How well do first-principles methods describe CsMgCl3 (P63/mmc)?

Band gap. Calculations give 8.58 eV with G0W0@r2SCAN, 5.27 eV with rev-vdW-DF2+U, 8.93 eV with DD-RSH-CAM with spin-orbit coupling, 8.58 eV with GW (G0W0@r2SCAN), 8.95 eV with evGW0, 6.80 eV with HSE06 hybrid DFT, 6.15 eV with rSCAN, 7.55 eV with PBE0, 5.42 eV with DFT (PBE), 6.15 eV with r2SCAN+rVV10, 4.90 eV with DFT-LDA, 5.23 eV with DFT (PBEsol), 7.53 eV with PBE0@PBE and 8.65 eV with TASK. Measurements give 8.5 eV.